First-principles data

[r²SCAN] ilmenite-type ZnTiO3 [R-3], iridium atom occupying a titanium lattice site, 1 of 8 replaced (remark: doubtful): calculated max. energy gap near E_F = 1.541 eV [observed: undoped ZnTiO3 (R-3): band gap 3.06 eV]
[HSE] Cu2CdSiS2Te2 [Fmm2]: calculated max. energy gap near E_F = 1.188 eV, calculated HOMO-LUMO energy gap ΔE_HL = 1.188 eV
[HSE06+D3] MgSn3Zn2O6 [Pmm2], neutral magnesium self-interstitial, periodic cell with 24 atoms: calculated max. energy gap near E_F = 0.519 eV, calculated HOMO-LUMO energy gap ΔE_HL = 0.519 eV
[HSE] Cs2CaCd2Te4 [C2/m], neutral calcium on the cadmium site, periodic cell with 36 atoms: calculated max. energy gap near E_F = 2.379 eV, calculated HOMO-LUMO energy gap ΔE_HL = 2.379 eV
[HSE] Sr2SnO4 [P4_2/ncm]: calculated max. energy gap near E_F = 4.524 eV, calculated HOMO-LUMO energy gap ΔE_HL = 4.524 eV [observed: Sr2SnO4 (Cmce): optical gap 4.6 eV (roughly, at an unstated temperature, by optical absorption)]
[PBE0] LaLuTa2O8 [P2]: calculated max. energy gap near E_F = 6.341 eV, calculated HOMO-LUMO energy gap ΔE_HL = 6.341 eV
[GGA-PBEsol] In6GaAlN8 [P3m1], neutral N vacancy (site 3 of 4), 32-atom cell: calculated max. energy gap near E_F = 1.014 eV, calculated HOMO-LUMO energy gap ΔE_HL = 0.000 eV
[DD-r²SCANH] HgZnC4N4Se4 [P1], neutral carbon monovacancy, periodic cell with 28 atoms: calculated max. energy gap near E_F = 3.534 eV, calculated HOMO-LUMO energy gap ΔE_HL = 3.534 eV, total magnetic moment per cell = 2 Bohr magnetons, max. atomic spin moment m_s = 0.974 Bohr magnetons
[LAK] BaAu2SiS3Se [P1]: calculated max. energy gap near E_F = 1.392 eV, calculated HOMO-LUMO energy gap ΔE_HL = 1.392 eV
[DSH] Cu2ZnSnS4 [I-4]: calculated max. energy gap near E_F = 1.684 eV, calculated HOMO-LUMO energy gap ΔE_HL = 1.684 eV
[M08-SO] keatite (SiO2) [P4_32_12], iridium atom occupying a silicon lattice site (site 1 of 2), 1 of 12 replaced (remark: doubtful: the run may have ended in a false, metastable or unconverged electronic or spin state): calculated max. energy gap near E_F = 5.619 eV, calculated HOMO-LUMO energy gap ΔE_HL = 5.619 eV, total magnetic moment per cell = 1 Bohr magnetons, max. atomic spin moment m_s = 0.677 Bohr magnetons [observed: undoped SiO2 (amorphous, fused silica): band gap 9.0 eV (298 K)]
[HSE06+SOC] wurtzite CdTe [P63mc]: calculated max. energy gap near E_F = 1.324 eV, calculated HOMO-LUMO energy gap ΔE_HL = 1.324 eV [observed: CdTe (P63mc): band gap 1.47 eV (film, UV-Vis absorption)]
[HSE] Pt2AgSe4 [P2/m], P substituting for Se (next to 1 Ag and 3 Pt), 1 in 16: calculated max. energy gap near E_F = 0.379 eV, calculated HOMO-LUMO energy gap ΔE_HL = 0.000 eV
[r²SCAN] ordered Mg0.25Zn0.75Te [Amm2]: calculated max. energy gap near E_F = 1.787 eV, calculated HOMO-LUMO energy gap ΔE_HL = 1.787 eV [observed: Mg0.25Zn0.75Te (alloy, F-43m): band gap 2.4 eV (UV-vis-NIR transmittance)]
[HSE] chalcopyrite-type CuPN2: calculated max. energy gap near E_F = 3.316 eV, calculated HOMO-LUMO energy gap ΔE_HL = 3.316 eV
[r²SCAN] In2Al3PAs4 [Imm2], neutral arsenic monovacancy (site 2 of 4), periodic cell with 30 atoms: calculated max. energy gap near E_F = 0.917 eV, calculated HOMO-LUMO energy gap ΔE_HL = 0.000 eV
[HSE] Ag2GaBSe4 [I-4]: calculated max. energy gap near E_F = 1.952 eV, calculated HOMO-LUMO energy gap ΔE_HL = 1.952 eV
[DD-RSH-CAM] tetragonal ZrOS [P4/nmm], neutral O vacancy, 24-atom cell: calculated max. energy gap near E_F = 1.752 eV, calculated HOMO-LUMO energy gap ΔE_HL = 1.752 eV
[HSE] Li3ClI2 [Imm2], neutral Ar interstitial, 30-atom cell: calculated max. energy gap near E_F = 5.267 eV, calculated HOMO-LUMO energy gap ΔE_HL = 5.267 eV
[DD-PBE0] chalcopyrite AgAlS2, lead atom occupying an aluminum lattice site, 1 of 8 replaced: calculated max. energy gap near E_F = 1.508 eV, calculated HOMO-LUMO energy gap ΔE_HL = 0.000 eV [observed: undoped AgAlS2 (I-42d): band gap 3.13 eV (single crystal, room-temperature gap)]
[HSE] Cd4ZnSe4Te [Cm], neutral tellurium self-interstitial, periodic cell with 30 atoms: calculated max. energy gap near E_F = 1.322 eV, calculated HOMO-LUMO energy gap ΔE_HL = 1.322 eV
[HSE] ordered Ge0.1875Si0.8125 [P1], aluminum atom occupying a germanium lattice site (site 1 of 2), 1 of 6 replaced: calculated max. energy gap near E_F = 0.925 eV, calculated HOMO-LUMO energy gap ΔE_HL = 0.000 eV
[GGA-PBEsol] GaAl7P8 [P-42m], Hg substituting for Al (site 2 of 4), 1 in 14: calculated max. energy gap near E_F = 1.219 eV, calculated HOMO-LUMO energy gap ΔE_HL = 0.000 eV
[LC-ωPBE] Li5GaS4 [P2_1/m], iodine atom occupying a sulfur lattice site (site 1 of 3), 1 of 16 replaced (remark: doubtful: the result may have an error that comes from the set-up or the analysis): calculated max. energy gap near E_F = 5.674 eV
[GGA-PBEsol] Ag2HgBr4 [I-42m], neutral silver monovacancy, periodic cell with 35 atoms: calculated max. energy gap near E_F = 1.186 eV, calculated HOMO-LUMO energy gap ΔE_HL = 0.000 eV
[DSH] AsNbO4 [P-1], tin atom occupying an arsenic lattice site, 1 of 6 replaced (remark: doubtful): calculated max. energy gap near E_F = 1.813 eV
[AK13] Sb4SSe3Te2 [Cm], neutral selenium monovacancy (site 2 of 3), periodic cell with 30 atoms (remark: doubtful: the cells may differ in a second way, such as a distortion that only some of them made, so their differences needn't come from the stated change): calculated max. energy gap near E_F = 0.431 eV, calculated HOMO-LUMO energy gap ΔE_HL = 0.431 eV
[HSE] rhombohedral LaAlO3 [R-3c], Bi substituting for Al, 1 in 8: calculated max. energy gap near E_F = 4.216 eV, calculated HOMO-LUMO energy gap ΔE_HL = 4.216 eV [observed: undoped LaAlO3 (rhombohedral perovskite, R-3c): band gap 5.5 eV (single crystal, 300 K, VUV optical absorption)]
[GGA-PBEsol] ordered MgS0.25Te0.75 [Pmm2], arsenic atom occupying a sulfur lattice site, 1 of 4 replaced: calculated max. energy gap near E_F = 1.428 eV, calculated HOMO-LUMO energy gap ΔE_HL = 0.243 eV
[r²SCANh] β-InSe [P6_3/mmc], gold atom occupying an indium lattice site, 1 of 16 replaced: calculated max. energy gap near E_F = 0.557 eV, calculated HOMO-LUMO energy gap ΔE_HL = 0.438 eV [observed: undoped InSe (P63/mmc): band gap 1.34 eV (single crystal, 17 K, optical absorption edge)]
[DD-r²SCANH] Zn4S3Se [Cm]: calculated max. energy gap near E_F = 3.250 eV, calculated HOMO-LUMO energy gap ΔE_HL = 3.250 eV
[GGA-PBEsol] GaAl7P3As5 [Pm], neutral aluminum monovacancy (site 7 of 7), periodic cell with 32 atoms: calculated max. energy gap near E_F = 0.968 eV, calculated HOMO-LUMO energy gap ΔE_HL = 0.000 eV